Formula & Space group & System & Method & Computed smallest direct gap [eV] & measured \\
\hline
BeZn$_3$S$_4$ & P3m1 & - & AM05 & 2.609 & - \\
orthorhombic germanium monosulfide & - & +2.4% biaxial strain in the (100) plane, other dimensions held & GLLB-SC & 2.484 & unstrained GeS (Pnma): smallest direct gap 1.59 eV (single crystal, 295 K, photoreflectance) \\
1T-tin(IV) selenide & - & at 2 GPa & GW (G₀W₀@PBE) & 1.219 & SnSe2 (CdI2 type, P-3m1) at ambient pressure: smallest direct gap 1.97 eV (single crystal, 77 K, allowed direct transitions, optical absorption edge) \\
SnSi3 & R3m & +0.5% uniaxial strain along [11-20] & HSE06 & 0.925 & - \\